Simulation summary

FeAlO₃ (space group R32)
functional: HSE03
calculated Eg (direct): 3.640 eV
max. atomic spin moment ms: 3.925 μB

CHf₂O₆ (space group C2)
functional: mBJ
calculated Eg (direct): 6.062 eV

Ga₃PAsSb (space group Imm2), +1% (001) biaxial strain, out-of-plane dimension fixed
functional: PBEsol+D3(BJ)
calculated Eg (direct): 0.228 eV

CaF2 (space group Fm-3m), -1% biaxial strain in the (001) plane
functional: PBE0@PBE
calculated Eg (direct): 10.63 eV
experimental value: unstrained CaF2 (Fm-3m): smallest direct gap 12.1 eV (far-UV reflectance)

MgCdGa₄O₈ (space group F-43m), +2% (001) biaxial strain
functional: HSE06@PBE
calculated Eg (direct): 3.449 eV

Sn₃Si₂GeO₁₂ (space group P2)
functional: PBE
calculated Eg (direct): 1.978 eV

scandium aluminate (ScAlO₃) (space group R32)
functional: HSE06
calculated Eg (direct): 6.301 eV

Hf3Sn3N8 (space group P-6), on the lattice of Ge3Sn3N8
functional: HSE06
remark: doubtful: a control may not isolate what it is meant to, or may not be quite as described
calculated Eg (direct): 2.406 eV

SrH2GeO4 (space group I-42d)
functional: HSE06@PBE
calculated Eg (direct): 6.211 eV

Al4B3P7 (space group Cm)
functional: RPBE
calculated Eg (direct): 0.979 eV

tellurium tetrafluoride (TeF₄) (space group P2₁2₁2₁)
functional: PBE+D3(BJ)
calculated Eg (direct): 3.920 eV

gallium(III) phosphide (GaP) (space group R-3m)
functional: LDA
calculated Eg (direct): 1.092 eV
experimental value: GaP (F-43m): smallest direct gap 2.76 eV (300 K)

macedonite (lead titanium oxide), +0.8% (001) biaxial strain
functional: GW (G0W0@LDA)
calculated Eg (direct): 3.523 eV

CdSc₂S₄ (space group I-4)
functional: AM05
calculated Eg (direct): 2.655 eV
experimental value: CdSc2S4 (spinel, Fd-3m): optical gap 2.3 eV (optical absorption)

WMoSe₂Te₂ (space group P3m1), +2.25% (0001) biaxial strain, out-of-plane dimension fixed
functional: RPBE
calculated Eg (direct): 0.238 eV

Ga6AlP3As4 (space group R3m), -3% uniaxial strain along [11-20]
functional: AM05
calculated Eg (direct): 0.986 eV